Calculated properties

Crystal	Symmetry	System	lab value	Functional	Remark	Result
Cd2HgZnS4	R3m	+3% uniaxial strain along [1-100]	-	HSE06	-	length of lattice vector a 4.161 angstrom; length of lattice vector c 39.95 angstrom; calculated density 5.264 g/cm3; mean nearest-neighbour (NN) spacing 2.476 angstrom; distance from cadmium to the closest atom in its first coordination shell 2.534 angstrom; maximum first-shell Cd–neighbour separation r_max 2.549 angstrom
HfPt2Se4Te2	P-3m1, #164	-	-	rVV10	-	Hill shear modulus 24.51 GPa; polycrystalline Young's modulus (Hill) 61.97 GPa; elastic stiffness constant C11 120.7 GPa; elastic stiffness constant C12 36.37 GPa; elastic stiffness constant C13 23.74 GPa; elastic stiffness constant C33 41.99 GPa
LaPdZn2Al	Imm2	-	-	HSE06	-	bulk modulus B 79 GPa
La2CaAl	P4/mmm, #123	-	-	r2SCAN+SOC	-	mean atomic volume 35 Å^3/atom
Sn5PbSi4Ge2	P1, #1	-	-	r2SCAN	-	formation energy from the elements 0.1 eV/atom
Ba2Bi2O2Te3	C2/m, #12	-	-	r2SCAN	-	reciprocal of the direction-averaged inverse hole effective mass 0.338 m_0
InGa3P2Sb2	R3m, #160	-	-	PET-OMAD-S (machine-learned potential)	-	mean atomic volume 25 Å^3/atom
barium orthosilicate	I4/mmm, #139	-	Ba2SiO4 (Pnma): highest zone-centre phonon 910 cm⁻¹ (powder, Raman)	PBEsol	without LO-TO splitting	ω_max(Γ) 671 cm-1